MS-B86bl gives trigonal BaCu2Se2 in No. 164 a calculated minimum direct band gap of 0.728 eV. Measurements on BaCu2Se2 (Pnma) find a band gap of 1.63 eV (diffuse reflectance).
hybrid DFT (HSE06) gives orthorhombic CdMgSSe in No. 26 a calculated minimum direct band gap of 2.822 eV.
HSE06+D3(BJ) gives a sheet of GeP in P-3m1 (2 layers) a calculated minimum direct band gap of 1.845 eV. When bulk GeP (C2/m) is measured, the band gap is 0.9 eV.
hybrid DFT (HSE06) predicts that the (010) surface of CdHg3ZnSe5 in Imm2 (8.5 Å film) has a calculated minimum direct band gap of 1.585 eV.
HISS gives the (10-10) surface of K2Pb2Ge2O7 in P-3 (10.0 Å film) a calculated minimum direct band gap of 4.098 eV.
hybrid DFT (HSE06) gives a (010) film of Bi5Sb7 (about 13 Å thick ({11-20} on the underlying hexagonal axes)) a calculated minimum direct band gap of 0.542 eV.
r2SCAN+rVV10 gives a free-standing 2D crystal of monoclinic BrCoSe in No. 12 (2 monolayers) a calculated minimum direct band gap of 1.168 eV.
OFR2 gives orthorhombic BiClO2Pb in No. 63 a calculated minimum direct band gap of 2.283 eV. Experiment gives it an optical gap of 2.45 eV (at an unstated temperature, by diffuse reflectance, on a powder).